Simulation summary

Formula & Symmetry & Theory & Remark & E_form [eV atom⁻¹] & experimental value \\
\hline
MoCuFeAl & P4mm & SevenNet-0 (machine-learned potential) & doubtful: it relaxed to a cell whose proportions differ from the given one's by over 8% & -0.19 & - \\
SbRhF6 & No. 148 & RPA@r2SCAN & - & -1.89 & - \\
Al2PSb & No. 26 & DFT-PBEsol & - & -0.30 & - \\
Rh2PtIn & No. 123 & hybrid DFT (HSE06) & - & -0.38 & - \\
Ca3PI3 & No. 25 & WC & - & -1.55 & - \\
RbCaAs & No. 129 & DFT (r2SCAN) & - & -1.04 & - \\
Lu2B2O4SeS & Cm & SevenNet-0 (machine-learned potential) & - & -2.53 & - \\
LaAuZn2Al & No. 44 & AM05 & doubtful: it includes the strain energy of another functional's geometry & -0.47 & - \\
A15 Nb3Sn & Pm-3n & MS2 & doubtful: it includes the strain energy of another functional's geometry & -0.28 & NbSn0.3333 (alloy, Pm-3n): formation enthalpy -21.59 kJ/mol, or -0.1678 eV/atom (298 K, Knudsen effusion mass spectrometry at high temperature) \\
Pb2CdS2Se & No. 8 & DFT (LDA) & doubtful: it includes the strain energy of another functional's geometry & -0.52 & - \\
Sc4InSnC2 & No. 187 & r2SCAN-L & - & -0.73 & - \\
InAl2AsBi2 & No. 156 & MS2 & doubtful: it includes the strain energy of another functional's geometry & -0.03 & - \\
LiBeN & No. 194 & DFT (r2SCAN) & - & -1.01 & - \\
ZrRhPdAu & No. 47 & hybrid DFT (HSE06) & - & -0.86 & - \\
Mg2V2IBr7 & No. 8 & r2SCAN+D3(BJ) & not the ground state & -1.62 & - \\
MgTiRu2 & No. 123 & PET-OMat-S (machine-learned potential) & - & -0.31 & - \\